First-principles data

Zr₅Sb₃Se in P6₃/mcm, #193 by DFT-r2SCAN → cell length a 8.559 angstrom, length of lattice vector c 6.113 angstrom
Ba2Cu2CoO2S2 in I4/mmm by DFT-r2SCAN → cell length a 4.004 angstrom, length of lattice vector c 19.39 angstrom; vs lab value: a = 4.064, c = 18.887 Å (298 K, time-of-flight neutron powder diffraction)
GaCoMnTa in F-43m, #216, Ni(Co) defect, substitution level 1/8 by DFT-r2SCAN → cell length a 5.904 angstrom, average distance from the dopant site to its 8 nearest neighbors 2.567 angstrom, lattice volume change on a per-atom basis 0.321 %
Al₉Y₂Ca in R-3m, #166 by DFT-r2SCAN → cell length a 5.601 angstrom, length of lattice vector c 26.23 angstrom
SnCdCu₂STe₃ in Cm, #8, Se(Te) defect (site 2 of 2), substitution level 1/12 by DFT-r2SCAN → cell length a 8.559 angstrom, b 8.579 angstrom, length of lattice vector c 7.306 angstrom, average distance from the dopant site to its 4 nearest neighbors 2.551 angstrom, lattice volume change on a per-atom basis -1.283 %
AlAgS₂ in P3m1, #156, Cd(Ag) defect, substitution level 1/9 by DFT-r2SCAN → cell length a 3.529 angstrom, length of lattice vector c 6.877 angstrom, average distance from the dopant site to its 4 nearest neighbors 2.661 angstrom, lattice volume change on a per-atom basis 1.058 %
Al₄Fe₇Ge₆ in Im-3m, #229, Co(Fe) defect (6-fold site), substitution level 1/14 by DFT-r2SCAN (remark: doubtful) → cell length a 7.681 angstrom, average distance from the dopant site to its 6 nearest neighbors 2.324 angstrom, lattice volume change on a per-atom basis -0.532 %
A15 PdV₃, Cd(V) defect, substitution level 1/24 by DFT-r2SCAN → cell length a 4.801 angstrom, average distance from the dopant site to its 14 nearest neighbors 2.837 angstrom, lattice volume change on a per-atom basis 1.250 %
Cd4HgS3Te2 in Cm, As substituting for Te (next to 2 Cd and 2 Hg), 1 in 6 by DFT-r2SCAN → cell length a 14.42 angstrom, b 4.242 angstrom, length of lattice vector c 10.65 angstrom, average distance from the dopant site to its 4 nearest neighbors 2.592 angstrom, lattice volume change on a per-atom basis -1.643 %
Bi₆AuPd in R-3, #148 by DFT-r2SCAN → cell length a 7.042 angstrom, length of lattice vector c 15.83 angstrom
Al₆Ge₅ in R-3c, #167 by DFT-r2SCAN → cell length a 11.44 angstrom, length of lattice vector c 11.65 angstrom
CaKRbH₄ in I4mm, #107 by DFT-HSE06 → cell length a 4.458 angstrom, length of lattice vector c 14.49 angstrom, calculated density 1.945 g/cm³, average distance from each atom to its closest neighbor 2.412 angstrom, minimum nearest-neighbour distance 2.229 angstrom
Sn₃CoIr₂Sc₃ in P-62m, #189 by DFT-r2SCAN → cell length a 7.561 angstrom, length of lattice vector c 3.279 angstrom
Ga₂PAs in Pm, #6, Se(P) defect (site 2 of 4), 25% Se doping by DFT-r2SCAN → cell length a 6.865 angstrom, b 3.990 angstrom, length of lattice vector c 13.16 angstrom, average distance from the dopant site to its 4 nearest neighbors 2.545 angstrom, lattice volume change on a per-atom basis 3.467 %
MoWTi₂S₈ in Pmm2, #25 by r2SCAN+D3(BJ) → cell length a 3.217 angstrom, b 12.14 angstrom, length of lattice vector c 5.674 angstrom
CaPdSi in P21/c by DFT-r2SCAN → cell length a 5.898 angstrom, b 5.761 angstrom, length of lattice vector c 7.756 angstrom
wurtzite InP, Te(In) defect, substitution level 1/24 by DFT-r2SCAN → cell length a 4.186 angstrom, length of lattice vector c 6.863 angstrom, average distance from the dopant site to its 4 nearest neighbors 2.773 angstrom, lattice volume change on a per-atom basis 1.139 %
Al₅P₂As₃ in C2, #5, Se(As) defect (site 1 of 2), 5.56% Se doping by DFT-r2SCAN → cell length a 12.49 angstrom, b 5.595 angstrom, length of lattice vector c 8.833 angstrom, average distance from the dopant site to its 4 nearest neighbors 2.544 angstrom, lattice volume change on a per-atom basis -0.197 %
PtSeTe in C2/m, #12, Sb(Se) defect (site 2 of 2), substitution level 1/12 by r2SCAN+D3(BJ) → cell length a 12.42 angstrom, b 3.913 angstrom, length of lattice vector c 12.39 angstrom, average distance from the dopant site to its 3 nearest neighbors 2.671 angstrom, lattice volume change on a per-atom basis 0.083 %
SnSi13 in Imm2, B substituting for Si (site 1 of 7), 1 in 26 by DFT-r2SCAN → cell length a 3.834 angstrom, b 27.15 angstrom, length of lattice vector c 5.475 angstrom, average distance from the dopant site to its 4 nearest neighbors 2.086 angstrom, lattice volume change on a per-atom basis -3.227 %
Mo₃WP₆As₂ in Cm, #8, O(P) defect (site 2 of 6), substitution level 1/18 by DFT-r2SCAN → cell length a 11.25 angstrom, b 3.184 angstrom, length of lattice vector c 10.13 angstrom, average distance from the dopant site to its 5 nearest neighbors 2.341 angstrom, lattice volume change on a per-atom basis -1.234 %
KSr2RuO5 in Immm by DFT-r2SCAN (remark: not the ground state) → cell length a 3.927 angstrom, b 6.125 angstrom, length of lattice vector c 11.36 angstrom, calculated density 4.804 g/cm³, average distance from each atom to its closest neighbor 2.188 angstrom, minimum nearest-neighbour distance 1.963 angstrom
MoRhO₅ in Pmma, #51 by DFT-r2SCAN → cell length a 6.889 angstrom, b 3.749 angstrom, length of lattice vector c 6.138 angstrom, calculated density 5.841 g/cm³, average distance from each atom to its closest neighbor 1.891 angstrom, average distance from Mo to its 5 nearest neighbors 1.898 angstrom
LuFrS₂ in R-3m, #166 by DFT-HSE06 → cell length a 4.037 angstrom, length of lattice vector c 24.45 angstrom, calculated density 6.671 g/cm³, average distance from each atom to its closest neighbor 2.932 angstrom, average distance from Lu to its 6 nearest neighbors 2.734 angstrom